LiSnAsTe [Pmn21]
functional: PBEsol
mean atomic volume: 29 Å³ per atom

NaCl-type tin antimonide
functional: vdW-DF-cx
mean atomic volume: 28 Å³ per atom
measured: volume = 28.79 Å³/atom (diffraction)